First-principles data

DFT-r2SCAN run on (010)-oriented Fe4Ni surface [#69] finished: work function φ = 4.78 eV
G0W0@r2SCAN, with the vacuum from r2SCAN run on (011)-oriented cristobalite-type phosphorus oxynitride surface [#24] (remark: about 0.6 eV less on a face of like energy) finished: electron affinity χ at the G_0W_0 level = 2.85 eV, E_vac − E_VBM (G0W0, lowest-energy surface) = 10.91 eV
DFT-r2SCAN run on ScCoGe [#62] finished: volume = 15.4 Å³ per atom
r2SCAN+rVV10 run on CsSb2Se4 [#2] finished: calculated density = 5.29 g/cc, energy above the convex hull of competing phases = -17 meV per atom, cohesive energy E_c = 3.07 eV atom⁻¹
r2SCAN0 run on Y16FeW7O48 [#1] finished: ΔE_f = -3.20 eV atom⁻¹
r2SCAN+rVV10 run on Hg8Cd7CrTe8S8 [P1] finished: ΔE_f = -0.36 eV atom⁻¹
B3LYP run on Ca7Zn24PdO32 [#1] (remark: the magnetic order is undecided) finished: maximum on-site magnetic moment = 1.12 μB, saturation magnetization = 0.03 T
DFT-r2SCAN run on (112)-oriented CeCo2GeC surface [#63] finished: meta-GGA (r2SCAN) adsorption energy for *H = -1.043 eV, CO adsorption energy using the regularized-restored SCAN (r²SCAN) functional = -2.68 eV, r2SCAN adsorption energy of H relative to that of CO = 1.63 eV
r2SCAN+rVV10 run on (211)-oriented Rb2Pb2Te3 surface [#199] (remark: perhaps lowered by a distortion) finished: E_surf = 0.31 J/m^2
r2SCAN+rVV10 run on MnPSe3 (manganese phosphorus triselenide) [#148] finished: calculated band-gap energy = 1.58 eV; vs expt.: band gap 2.29 eV (295 K, optical transmission)
DFT-r2SCAN run on Bi12CuIn3O28 [#5] finished: ΔE_f = -1.20 eV atom⁻¹
DFT-PBEsol run on NaCl-type scandium arsenide finished: volume = 19.8 Å³ per atom; vs expt.: volume 20.39 Å³/atom (diffraction)